Simulation summary

Compound, Space group, System, Theory, Volume [Å³ per atom], observed
ScHfRh2, Fm-3m, -, DFT-PBEsol, 16.6, -
ordered Ga0.5Al0.5N, Cm, uniaxial strain ε = +0.75% along [100], DFT-r2SCAN, 10.9, -
In4As2PSb, I-4, ε_biax = +1% in the (001) plane, DFT-PBEsol, 29.2, -
Ti3GaC, Pm-3m, -, PET-MAD-S 1.6 (machine-learned potential), 14.2, -
V5Al, Cmmm, at 15 GPa, HISS, 12.4, -
Sr3CaO4, Pm-3m, -, DFT-PBEsol, 16.2, -
W3Te4, P6_3/m, uniaxial strain ε = +1.5% along [1-100], DFT-r2SCAN, 24.7, -
LiCuIn2Te4, I-42m, -, B3LYP, 33.4, -
Sn2TeS2, C2/m, -, optPBE-vdW, 27.5, -
molybdenum (Mo), -, ε_biax = -0.8% in the (110) plane, vdW-DF-cx, 15.3, unstrained Mo (Im-3m): volume 15.59 Å³/atom (diffraction)
cubic perovskite rubidium magnesium chloride, -, -, r²SCAN+D3(BJ)-ATM, 24.7, RbMgCl3 (P63/mmc): volume 25.54 Å³/atom (diffraction)
Ni2CuIn, Fm-3m, -, MS-B86bl, 13.0, -
MgHg4Se3Te2, R3m, -, DFT-r2SCAN, 31.3, -
ordered Mg0.6Zn0.4O, R-3m, at 2 GPa, DFT-r2SCAN, 9.3, -
Hf3TaO, Pm-3m, -, DFT-HSE06, 17.5, -
InAlPAs, P-4m2, -, DFT-r2SCAN, 24.2, -